| formula | symmetry | case | theory | remark | result | measured |
|---|---|---|---|---|---|---|
| hexagonal Ti$_{3}$Sn | - | neutral Sn vacancy, 24-atom cell, Sn-rich growth conditions | PBEsol | - | formation energy 4.2 eV | - |
| SnGeO$_{4}$ | P$\bar{4}$2$_{1}$m | neutral interstitial H, supercell of 24 atoms | PBEsol | - | calculated widest gap near the Fermi level 1.228 eV; calculated gap between filled and empty levels 0.000 eV | - |
| TiSiC$_{2}$(11$\bar{2}$0) surface | P3m1 | 8.0 Å slab | PBE | - | electron affinity 3.6 eV | - |
| CuGaSSe | P3m1 | - | PET-OMat-S (machine-learned potential) | - | shear modulus (Hill average) 20.23 GPa; Young's modulus (Hill average) 54.72 GPa; elastic constant C11 87.34 GPa; elastic constant C12 61.81 GPa; elastic constant C13 34.69 GPa; elastic constant C33 120.0 GPa | - |
| HfOS | P2$_{1}$3 | Cl-for-O substitution, 1 of 8 replaced | PBEsol | - | calculated widest gap near the Fermi level 2.338 eV; calculated gap between filled and empty levels 0.000 eV | - |
| YAlSc$_{4}$N$_{6}$ | Cm | - | PET-OMat-S (machine-learned potential) | - | formation energy -1.7 eV per atom | - |
| SiGe | Iba2 | - | PBE | - | mean distance from Ge to its 4 nearest neighbours 2.464 Å | - |
| WMoN$_{2}$ | P$\bar{6}$m2 | neutral W vacancy, supercell of 36 atoms | PBEsol | - | density of states within about 0.4 eV of the Fermi level 0.449 states/eV per atom | - |
| In$_{6}$Ga$_{6}$As$_{2}$PSb$_{9}$ | P1 | - | r2SCAN+D3(BJ) | - | formation energy -0.2 eV per atom | - |
| MgZn$_{2}$Te$_{3}$ | P3m1 | - | r2SCAN+rVV10 | - | volume 30 Å³ per atom | - |
| PdS2 | - | sheet | HSEsol | - | electron affinity 4.1 eV | - |
| Y$_{9}$Sc$_{2}$InN$_{12}$ | C2/m | - | PBE | - | formation energy -1.6 eV per atom | - |
| B2 CoFe | Pm-3m | (110) surface, 8.0 Å film | PBE | - | mean distance to the nearest neighbour 2.417 Å; distance between the film's outermost nuclei 6.067 Å; shortest distance between two atoms 2.369 Å | - |
| trigonal BaSi2 | P-3m1 | - | PET-OMAD-S (machine-learned potential) | - | volume 25 Å³ per atom | volume = 25.20 Å³/atom (diffraction) |
| Zn$_{2}$SSe(11$\bar{2}$0) surface | R3m | 7.8 Å slab | RPBE | - | electron affinity 3.4 eV | - |
| Nb$_{2}$SeS$_{3}$Br$_{4}$ | Cm | 2D form, 2 monolayers | PBE+D3(BJ) | doubtful | hole mass (harmonic mean over directions) 3.535 m_e | - |